First-principles data

* CuGa2PS2 in I-4m2: r2SCAN mean atomic volume 19.2 Å³ per atom
* BaMoSe3 in P63/mmc: MS1 mean atomic volume 26.5 Å³ per atom
* Ca4Ti3O10 in I4/mmm, at 10 GPa: PBEsol effective mass of electrons 0.53 m_e
* Ca2YRuO6 in C2/m, on the lattice of Ca2ScRuO6: PBEsol electronic DOS in a window of about ±0.2 eV centered on the Fermi energy 0.143 states/eV per atom, electron spin polarization in an energy window around EF 47.83 %, largest local magnetic moment (spin contribution) 1.918 μB
* InSbS3 in Cmc21: LDA calculated electronic band gap 0.67 eV
* Bi2OS2 in P4/nmm, -0.75% biaxial strain in the (001) plane: r2SCAN+D3(BJ) calculated electronic band gap 1.17 eV; vs experimental value: unstrained Bi2OS2 (tetragonal layered, CeOBiS2 type, P4/nmm): band gap = 0.99 eV (powder, diffuse reflectance)
* tetragonal beta-Bi2O3, ε_biax = +0.5% in the (001) plane: r2SCAN effective mass of electrons 0.35 m_e
* Sc3Sn in Pm-3m, at the lattice parameters of Ti3Sn: LDA bulk modulus B0 164 GPa
* Ca5PdAg4 in P4/mmm, uniaxial strain ∥ [100]: +1%: PBEsol electronic DOS in a window of about ±0.2 eV centered on the Fermi energy 0.592 states/eV per atom, E_strained − E_unstrained 0.334 meV/atom, tension-positive uniaxial stress 0.376 GPa
* ZnTeSe2 in C2/m: rev-vdW-DF2 formation energy from the elements -0.21 eV per atom
* MnPb4 in Fmmm, on the lattice of MnSn4: PBEsol electronic DOS in a window of about ±0.4 eV centered on the Fermi energy 0.601 states/eV per atom, largest local magnetic moment (spin contribution) 2.729 μB
* K2NiF4-type Ca2GeO4 in I4/mmm, -0.75% biaxial strain in the (100) plane: HSE06 calculated Eg (direct) 5.763 eV, median energy of optical transitions 11.78 eV, E_strained − E_unstrained 1.536 meV/atom, half-trace of the in-plane stress tensor (compression negative) -2.563 GPa
* In4BAs3Sb2 in Cm: r2SCAN calculated density 5.690 g cm⁻³, average distance from each atom to its closest neighbor 2.472 Å, a 14.13 Å, unit-cell parameter b 4.230 Å, c 10.43 Å, conventional unit cell angle β 118.5 deg
* Ba2TlNbO6 in R-3, uniaxial strain ∥ [0001]: +1.6%: HSE06 a 5.918 Å, c 14.72 Å, calculated density 7.451 g cm⁻³, average distance from each atom to its closest neighbor 2.168 Å, shortest Nb–neighbor distance in the first coordination shell 1.981 Å, longest Nb bond length in the first coordination shell 1.981 Å
* Y3SbO6 in R-3: MACE-MPA-0 (machine-learned potential) polycrystalline shear modulus in the Voigt-Reuss-Hill approximation 48.96 GPa, Hill Young's modulus EH 129.8 GPa, C11 198.0 GPa, C12 85.67 GPa, C13 96.60 GPa, C33 166.4 GPa
* CrMnSb2O8 in Cmmm, applied [010]–[100] shear of +0.75%: HSE06 calculated electronic band gap 1.98 eV
* orthorhombic MoF6, uniaxial strain ∥ [001]: -0.75%: rev-vdW-DF2 E_strained − E_unstrained 0.112 meV/atom, tension-positive uniaxial stress -0.150 GPa
* CdSb2 in P-3m1: PET-MAD-S 1.6 (machine-learned potential) formation energy from the elements 0.04 eV per atom
* Cs2HgSe2 in C2/m, -1.2% biaxial strain in the (001) plane: WC calculated Eg (direct) 1.649 eV; vs experimental value: unstrained Cs2HgSe2 (Pbam): band gap = 2.9 eV (powder, diffuse reflectance)
* Ba3Ce4O9 in R3: mBEEF net magnetic moment μ 0.25 μB/atom
* YbFeIn5 in P4/mmm: PBEsol (remark: not the ground state) formation energy from the elements -0.20 eV per atom
* MgLa2 in I4/mmm, at a pressure of 4.5 GPa: PBEsol electronic DOS in a window of about ±0.2 eV centered on the Fermi energy 1.000 states/eV per atom, Fermi-surface average of vF 4.032 10⁵ m/s
* C7H3IN4 in P21, at 1.5 GPa: LDA calculated electronic band gap 2.39 eV
* ZrIr6Al in P4/mmm: vdW-DF-cx electronic DOS in a window of about ±0.2 eV centered on the Fermi energy 0.867 states/eV per atom